We ran HSE on LuFeGe2 (space group Cmcm, #63) ((001) in-plane biaxial strain of -4.5%) (remark: doubtful: the k-mesh, or the interpolation on it, may be too coarse) and found that its density of states within about 0.2 eV of the Fermi level is 0.539 states/eV per atom.

We ran GGA-PBEsol on vacancy-ordered double perovskite Rb2SeBr6 (space group Fm-3m) (at 2 GPa) and found that its mean electron effective mass is 0.26 m_e.

When BaFeS2O8 (space group P-3m1) is calculated with HSE, the lattice constant a is 5.218 Å, the lattice constant c is 7.443 Å, the density is 3.645 g/cm³, the mean distance to the nearest neighbour is 1.640 Å, the shortest distance from Ba to its first shell of neighbours is 2.866 Å and the longest distance from Ba to its first shell of neighbours is 3.044 Å.

When chromium diarsenide (space group Pnnm, #58) is calculated with PBEsol+DMFT (remark: not the ground state), the calculated band gap is 0.00 eV.

When cubic antiperovskite Ba3SnO is calculated with GGA-PBEsol (remark: without LO-TO splitting), the highest zone-center phonon frequency is 165 cm-1.

We ran MACE-MPA-0 (machine-learned potential) on ZnGe2O5 (space group C2/c, #15) and found that its volume is 11.8 Å³/atom.

When alpha-magnesium sesquicarbide is calculated with MN12-L, the calculated smallest direct gap is 3.021 eV.

We ran r²SCAN on Al4N3P (space group Cm, #8) (same cell size and shape as Ga4N3P) and found that its mean distance to the nearest neighbour is 1.994 Å and its mean distance from the Al site to its 4 nearest neighbours is 2.065 Å.

When SrZrTeO6 (space group P312, #149) (at p = 6 GPa) is calculated with HLE17, the onset of strong absorption (10 per μm) is 4.537 eV, the reflectance at 589 nm is 9.619 %, the refractive index at 589 nm is 1.899, the extinction coefficient at 589 nm is 0.000, the refractive index at 193 nm is 2.096 and the extinction coefficient at 193 nm is 0.485.

We ran GGA-PBEsol on Mn3SeO8 (space group P2, #3) (remark: not the ground state) and found that its largest spin moment on one atom is 2.748 μB.

When Mo2TaV3C4 (space group P-3m1, #164) is calculated with GGA-PBEsol, the density of states within about 0.2 eV of the Fermi level is 0.609 states/eV per atom.

We ran WC on CaYB2S6 (space group R-3) (remark: doubtful: it includes the strain energy of another functional's geometry) and found that its formation energy is -1.03 eV/atom.

We ran HISS+SOC on Hf6Bi2As (space group P-62m) (on the lattice of Hf6Sb2As) and found that its calculated band gap is 0.00 eV.

Experiment gives Pt3Sn (Pm-3m) a volume of 16.00 Å³/atom (diffraction). We ran r²SCAN on Pt3Sn (space group Fm-3m, #225) and found that its volume is 16.6 Å³/atom.

When antimony(III) telluride (space group P-3m1, #164) (+1% uniaxial strain parallel to [1-100]) is calculated with DFT-LDA, the calculated smallest direct gap is 0.222 eV.

When CrIn2Se2S2 (space group Imma, #74) (magnetic moments reversed on every other (110) plane) is calculated with GGA-PBEsol, the volume is 23.0 Å³/atom.

We ran WC on Rb2AuBi (space group Cmcm, #63) and found that its volume is 37.4 Å³/atom.

When Ta6IrRh (space group Pm-3) is calculated with MACE-MPA-0 (machine-learned potential), the volume is 17.0 Å³/atom.

When KLiZn3O4 (space group Cm) is calculated with GGA-PBEsol, the hole mass (harmonic mean over directions) is 1.002 m_e.

When CsCu2P (space group I41/amd, #141) is calculated with B3PW91, the calculated smallest direct gap is 2.536 eV.

We ran PET-OMat-S (machine-learned potential) on ZrVCu2Ga4 (space group P4mm) (+1.5% uniaxial strain along [100]) and found that its energy relative to the unstrained cell is 1.053 meV/atom and its uniaxial stress, positive in tension is 1.454 GPa.

When SnSiGeO6 (space group P1, #1) ((010)-plane biaxial strain: +2.4%, cell clamped out of plane) is calculated with HSE06@PBE, the calculated smallest direct gap is 4.952 eV.

When BaHfP2O8 (space group P-3m1, #164) is calculated with r²SCAN, the lattice constant a is 5.249 Å, the density is 4.700 g/cm³ and the mean distance to the nearest neighbour is 1.685 Å.

When V2MoCoIr2Si3 (space group Amm2) is calculated with MACE-MPA-0 (machine-learned potential), the formation energy is -0.58 eV/atom.